Simulation summary

Within GW (G0W0 from PBEsol), C2Br4S2 (space group P21/c) is found to have a theoretical minimum direct band gap of 3.972 eV.
Within GW (G0W0 from r2SCAN), Mg5SSe4 (space group Immm) is found to have a theoretical minimum direct band gap of 3.146 eV.
MgCN2 (space group R-3m) (+1% uniaxial strain along [0001]) was studied in DFT (LDA), where its theoretical minimum direct band gap equals 4.432 eV.
scandium oxysulfide (Sc2O2S) (space group P-3m1) (with the lattice vectors of Sc2O2Se) was studied in DFT-HSE06, where its theoretical minimum direct band gap equals 3.744 eV.
Within HSE12, Mg3TaN3 (space group Cmcm) (+2% isotropic strain within the (100) plane) is found to have a theoretical minimum direct band gap of 0.279 eV.
beta-GaS (space group P63/mmc) was studied in sX-LDA, where its theoretical minimum direct band gap equals 2.244 eV. As measured, it has a smallest direct gap of 3.05 eV.
InGaS2Se (space group Cm) (+1.5% isotropic strain within the (001) plane) was studied in DD-RSH-CAM, where its theoretical minimum direct band gap equals 1.927 eV.
Within DFT-HSE06, AgScSe2 (space group I-42d) is found to have a theoretical minimum direct band gap of 3.006 eV and a hole conductivity effective mass (directional harmonic mean) of 1.494 m_e.